First-principles data

formula  space group  case  functional  remark  result  observed
ytterbium dibromide  P$\bar{3}$m1  -  r2SCAN+rVV10  -  cell volume per atom 30.9 Å³ per atom  YbBr2 (Pnnm): volume = 33.46 Å³/atom (diffraction)
Ba$_2$IrAl  R3m  -  PBEsol  -  a-axis lattice constant 4.343 angstrom; c-axis length 25.83 angstrom; density ρ 5.831 g/cm^3; nearest-neighbor distance averaged over all atoms 2.917 angstrom  -
C$_{20}$H$_{16}$  P$\bar{1}$  at 3 GPa  HSE06+D3  -  longest C bond length in the first coordination shell 1.497 angstrom; ΔV/V$_0$ -14.01 %  -
YFeB  P4/nmm  -  rMS-RPBEl  doubtful  cell volume per atom 16.0 Å³ per atom  -
Mg$_2$Ir$_2$Ga$_3$  C2/m  biaxially strained by +1.2% in the (001) plane  r2SCAN  -  theoretical energy gap 0.00 eV  -
TiTaGe$_2$Si$_2$  F222  -  r2SCAN+SOC  -  cell volume per atom 15.0 Å³ per atom  -
Fe6GaTl  P4/mmm  -0.75% biaxial strain in the (001) plane  HSE06  -  near-Fermi-level density of states (DOS, window half-width ≈ 0.2 eV) 0.351 states/eV per atom; spin polarisation near the Fermi level -28.01 %; max. atomic spin moment m$_s$ 2.981 Bohr magnetons  -
C$_{14}$H$_{16}$N$_2$Se$_6$  P$\bar{1}$  at 4 GPa  PET-OMat-S+D3(BJ) (machine-learned potential)  -  cell volume per atom 9.9 Å³ per atom  -
Ba$_3$Au$_4$In$_2$  C2/m  -  r2SCAN  -  theoretical energy gap 0.00 eV  -
Ru$_4$CoPtAl$_6$  P4/mmm  biaxially strained by -1% in the (001) plane  AM05  -  theoretical energy gap 0.00 eV  -
C$_{18}$H$_8$N$_4$O$_2$  C2/m  at 1.5 GPa  r2SCAN+D3(BJ)  -  cell volume per atom 8.9 Å³ per atom  C18H8N4O2 (C2/m) at ambient pressure: volume = 10.04 Å³/atom (296 K, diffraction)
W$_5$Ta  P4/mmm  biaxially strained by -1% in the (001) plane  SG4  -  near-Fermi-level density of states (DOS, window half-width ≈ 0.2 eV) 0.395 states/eV per atom; energy difference ΔE with respect to the unstrained lattice 5.468 meV atom⁻¹; mean in-plane stress σ$_∥$ (positive = tensile) -5.570 GPa  -
Cu3Ag3Sn2Sb2  Pm  -  LDA  -  formation energy 0.13 eV atom⁻¹  -
Cd3HgTe4  Pmm2  -  HSE06  -  energy relative to the ordered I$\bar{4}$2m structure -0.343 meV atom⁻¹  -
Ta$_3$WB$_4$  Pm  -  SOGGA  -  theoretical energy gap 0.00 eV  -
TiPt$_2$Al$_4$  R$\bar{3}$m  biaxially strained by +1.5% in the (11$\bar{2}$0) plane  PBEsol  -  near-Fermi-level density of states (DOS, window half-width ≈ 0.2 eV) 0.568 states/eV per atom; spin polarisation near the Fermi level 53.38 %; max. atomic spin moment m$_s$ 0.496 Bohr magnetons; energy difference ΔE with respect to the unstrained lattice 5.377 meV atom⁻¹; mean in-plane stress σ$_∥$ (positive = tensile) 3.725 GPa  -
Sr$_2$CoIn$_2$O$_6$  C2/m  -  r2SCAN  -  mean bond length between the In site and its 3 nearest neighbours 2.009 angstrom  -
zircon gadolinium orthovanadate  -  biaxially strained by -0.75% in the (100) plane  PBEsol  -  c-axis length 6.252 angstrom; density ρ 5.613 g/cm^3; nearest-neighbor distance averaged over all atoms 1.808 angstrom; shortest Gd nearest-neighbour distance 2.306 angstrom; longest Gd bond length in the first coordination shell 2.436 angstrom; strain perpendicular to the (100) plane 0.420 %  unstrained GdVO4 (I41/amd): a = 7.18, c = 6.33 Å (powder XRD), density = 5.47 g/cm³ (single crystal)
GaTeS  P2$_1$/c  -  r2SCAN  -  median optical excitation energy 1.913 eV  -
Zr$_2$Fe$_2$In  P4/mbm  -  PBEsol+DMFT  -  maximum PM-phase persistent d-shell moment 0.875 Bohr magnetons; instantaneous d-shell moment (maximum over sites) 1.927 Bohr magnetons; QP mass enhancement 2.019  -
TaHf$_7$N$_4$  P3m1  keeping the TaNb$_7$N$_4$ lattice  PBEsol  -  near-Fermi-level density of states (DOS, window half-width ≈ 0.4 eV) 0.589 states/eV per atom  -
Ga3AlAsBi3  Pmm2  on the lattice of Ga3AlPBi3  MACE-MPA-0 (machine-learned potential)  -  bulk modulus B 52 GPa  -
TiHf$_2$TaSi$_4$  Pmmm  -  optB88-vdW  -  near-Fermi-level density of states (DOS, window half-width ≈ 0.2 eV) 0.515 states/eV per atom  -
SrCuSb  P6$_3$/mmc  -  HSE06  -  theoretical minimum direct energy gap 1.076 eV  -
Cd$_6$TiO$_8$  Fm$\bar{3}$m  -  WC  doubtful: it includes the strain energy of another functional's geometry  formation energy -1.54 eV atom⁻¹  -
YSn$_3$  P4/mmm  keeping the NpSn$_3$ lattice  MS1  -  near-Fermi-level density of states (DOS, window half-width ≈ 0.4 eV) 0.453 states/eV per atom  -
lanthanum orthoniobate  I4$_1$/a  -  HSE06+BSE  doubtful  ground-state direct-exciton binding energy 0.903 eV; energy of the lowest optically active exciton 5.167 eV; n(589 nm) with excitonic effects 2.164  LaNbO4 (C2/c): refractive index = 2.087 (at 589 nm, least principal value)
TaTiPtAl$_3$  P6$_3$mc  -  HSE06  -  theoretical energy gap 0.00 eV  -
Ba$_2$Mg$_4$PdPt  Pm  -  MACE-MPA-0 (machine-learned potential)  -  cell volume per atom 27.5 Å³ per atom  -
Pt7Li3  C2/m  -  LDA  -  near-Fermi-level density of states (DOS, window half-width ≈ 0.2 eV) 0.627 states/eV per atom  -
HfTa3Si2C6  P3m1  -  PET-OMAD-S (machine-learned potential)  -  bulk modulus B 199 GPa  -
ordered Ga$_{0.75}$Al$_{0.25}$Te$_{0.25}$Se$_{0.75}$  P3m1  at 3 GPa  r2SCAN+D3(BJ)  -  orientationally averaged effective hole mass (harmonic average) 0.276 mₑ  -